Simulation summary

DFT-LDA gives ZrZn (Pm-3m, No. 221) a mean atomic volume of 17.2 Å^3/atom. In the lab, it shows a volume of 18.56 Å³/atom (diffraction).
PBE+D3(BJ) gives Al4N3P (P-6m2, No. 187) a mean atomic volume of 13.3 Å^3/atom.
MACE-MPA-0 (machine-learned potential) predicts that Na2Bi2Te3Se (Imm2, No. 44) has a mean atomic volume of 31.7 Å^3/atom.
revPBE gives B2 TiRu a mean atomic volume of 14.9 Å^3/atom. Measurements on it find a volume of 14.42 Å³/atom (diffraction).
r2SCAN+rVV10 predicts that W2Mo2Se7Te (Cm, No. 8) has a mean atomic volume of 21.3 Å^3/atom.
rSCAN gives A15 V3Ge a mean atomic volume of 13.3 Å^3/atom. In experiments on it, the volume is 13.55 Å³/atom (diffraction).
GGA-PBE gives Nb2AsP (Imm2, No. 44) (biaxially strained by -2.25% in the (001) plane) a mean atomic volume of 16.6 Å^3/atom.
PET-OMAD-S (machine-learned potential) gives Ti3ScN (Pm-3m, No. 221) (at a pressure of 1.5 GPa) a mean atomic volume of 14.6 Å^3/atom.
r²SCAN gives KSn2Cl5 (I4/mcm, No. 140) (at a pressure of 4 GPa) a mean atomic volume of 23.9 Å^3/atom.
GGA-PBE gives SiO2 (I4/mmm, No. 139) (biaxially strained by +1% in the (001) plane) a mean atomic volume of 18.3 Å^3/atom. Measurements on unstrained SiO2 (P3221) find a volume of 12.56 Å³/atom (diffraction).
GGA-PBE gives WMo (Cmmm) (+1% biaxial strain in the (001) plane) a mean atomic volume of 16.2 Å^3/atom.
PET-OMat-S+D3(BJ) (machine-learned potential) predicts that Sr3NCl3 (Pm-3m, No. 221) has a mean atomic volume of 26.4 Å^3/atom.
GGA-PBE gives ZrSiO4 (F222, No. 22) a mean atomic volume of 19.3 Å^3/atom. In experiments on ZrSiO4 (I41/amd), the volume is 10.86 Å³/atom (diffraction).
PET-OMAD-S+D3(BJ) (machine-learned potential) predicts that GaAlO3 (Cm) has a mean atomic volume of 9.8 Å^3/atom.
SevenNet-l3i5 (machine-learned potential) gives Cu2Co2AsSb (P4mm) a mean atomic volume of 14.4 Å^3/atom.
PET-MAD-S 1.6 (machine-learned potential) predicts that HfNb3Si3Ge (Pm, No. 6) has a mean atomic volume of 15.9 Å^3/atom.